formula & space group & case & observed & method & remark & calculated smallest valence-to-conduction band gap at the same k-point [eV] \\
\hline
tetragonal lead(II) titanate & P4mm & - & - & PBE0 & - & 4.616 \\
Al3GaSb2As2 & Cmm2 & +3.6% biaxial strain in the (001) plane & - & GW (G₀W₀@PBE) & - & 0.775 \\
trigonal lanthanum scandium oxide & P3m1 & on the lattice of LaLuO3 & unstrained LaScO3 (Pnma): band gap = 6.0 eV (onset of optical conductivity) & GW (G₀W₀@PBE) & - & 5.358 \\
antifluorite dipotassium selenide & - & +3% biaxial strain in the (001) plane & - & GW (G₀W₀@PBE) & - & 3.782 \\
TiSiC2 & P3m1 & - & - & LAK & - & 1.847 \\
monoclinic sodium sulfhydrate & P2$_{1}$/m & +3.6% shear strain between [001] and [010] & - & r²SCAN+rVV10 & - & 3.907 \\
tetragonal hafnium zirconate & P$\bar{4}$m2 & +3% biaxial strain in the (100) plane & - & DFT-PBEsol & - & 4.237 \\
triclinic WMoTeSe$_{3}$ & P1 & +1% uniaxial strain along [001] & - & HSE06@PBE & - & 1.536 \\
MoSTe & P-3m1 & +3% biaxial strain in the (0001) plane, other dimensions held & - & PBE+D3(BJ) & doubtful: the gap is so narrow that the bands may be crossed or inverted & 1.168 \\
GeSi3O8 & Immm & - & - & HSE06@PBE & - & 5.869 \\
wurtzite zinc monosulfide & - & started as wurtzite & band gap = 3.91 eV (2H, 2 K, gap at Gamma) & DFT-r2SCAN & - & 2.641 \\
tetragonal SrSnZr$_{2}$O$_{6}$ & P4/mmm & - & - & PW91 & - & 2.926 \\
monoclinic lanthanum pyrosilicate & P2$_{1}$/m & +0.5% biaxial strain in the (001) plane & - & DFT-HSE06 & - & 6.680 \\
monoclinic Cs$_{2}$Ge$_{2}$Br$_{3}$I$_{3}$ & Cm & -3.6% biaxial strain in the (001) plane & - & GW (G₀W₀@PBE) & - & 0.411 \\
orthorhombic magnesium silicon diphosphide & Pna2$_{1}$ & - & MgSiP2 (chalcopyrite, I-42d): band gap = 2.34 eV (UV-vis-NIR transmittance) & HSE06@PBE & - & 2.673 \\
cubic SrTiO3 & Pm-3m & - & smallest direct gap = 3.77 eV (cubic perovskite, single crystal, 300 K, spectroscopic ellipsometry) & AM05 & - & 2.163 \\
MgCd3Te4 & Cm & - & - & DFT-PBEsol & - & 1.054 \\
B6O & R-3m & -0.8% uniaxial strain along [1-100] & - & HSE06@PBE & - & 2.843 \\
monoclinic GeSiO$_{4}$ & C2 & - & - & DFT-PBE & - & 3.958 \\
GaAlN2 & P3m1 & -1.5% uniaxial strain along [11-20] & - & DFT-PBE & - & 3.002 \\
monoclinic HfZrCl$_{8}$ & P2 & +2% biaxial strain in the (100) plane & - & HSE06@PBE & - & 5.255 \\
trigonal Cd$_{2}$SSe & P3m1 & - & - & HSE06@PBE & - & 1.485 \\
monoclinic CdZn$_{5}$O$_{6}$ & Cm & +2% uniaxial strain along [100] & - & DFT-PBE & - & 0.397 \\
orthorhombic Mo$_{3}$WS$_{8}$ & Pmm2 & - & - & HSE06@PBE & - & 1.909 \\